DFT results

When Ti2Ag2C (R-3m) is calculated with r²SCAN, the E_f is -0.5 eV/atom.

When CrB-type NiB is calculated with rev-vdW-DF2, the E_f is -0.2 eV/atom. Experimentally, it has a formation enthalpy of -46 kJ/mol (quoted from thermochemical reference data).

When tetragonal Mg5PdAl (P4/mmm) is calculated with r²SCAN-L, the E_f is -0.2 eV/atom.

We ran optPBE-vdW on orthorhombic TaWMo2 (Cmmm) and found that its E_f is -0.1 eV/atom.

We ran r²SCAN+D3(BJ)-ATM on monoclinic B8P3As4Sb (Pm) (remark: doubtful: it includes the strain energy of another functional's geometry) and found that its E_f is -0.1 eV/atom.

We ran HSE on V6Mo3Al2Zn (Immm) and found that its E_f is -0.1 eV/atom.

When Cr2In (I4/mmm) is calculated with RPA@r²SCAN, the E_f is 0.2 eV/atom.

When tetragonal Ba2AuAlO4 (P4/mmm) is calculated with GGA-PBEsol, the E_f is -2.4 eV/atom.